* Mo3NbSe6Te2 (P3m1), V_Se^{0} defect (site 3 of 6), 36-atom host supercell: r2SCAN+rVV10 average outward movement of the atoms coordinating the defect site 0.210 Å, maximum change in position of a host atom 0.334 Å
* ordered Sr0.25Ca0.75Cu (P3m1): r2SCAN+rVV10 DOS near EF (about ±0.4 eV) 0.579 states/eV per atom
* Ba2SiSeS4 (Cm): DFT-PBEsol hole effective mass (harmonic mean over directions) 0.773 m0, energy relative to the composition-weighted average of Ba2SiSe5 and Ba2SiS5 in their Cm forms 3.961 meV per atom
* SiO2 (silicon(IV) oxide) (R32): DFT (r2SCAN) lattice parameter a 7.961 Å, lattice parameter c 7.856 Å, ρ 2.082 g/cm^3, mean distance to the closest neighbouring atom 1.614 Å, shortest interatomic contact 1.609 Å; vs measured: SiO2 (hexagonal): density = 2650 kg/m³, or 2.65 g/cm³ (298 K)
* Ni5GeSi (P4/mmm), Sn_Ge defect, 1-in-4 replacement: optB88-vdW DOS near EF (about ±0.4 eV) 0.438 states/eV per atom
* beta-Y2NCl3: DFT (r2SCAN) lattice parameter a 15.78 Å, cell parameter along the b axis 3.826 Å, lattice parameter c 10.53 Å
* Cu3CoSc4 (P4/mmm): DFT (r2SCAN) (remark: without LO-TO splitting) maximum zone-center phonon frequency (no LO-TO splitting) 276 cm^-1
* alpha-PbO2-type tin(IV) oxide (Pbcn), Be_Sn defect, 1-in-8 replacement: DD-RSH-CAM (remark: doubtful) calculated width of the largest electronic gap close to EF 3.675 eV; vs measured: SnO2 (Pbcn): band gap = 3.74 eV (film, optical transmission)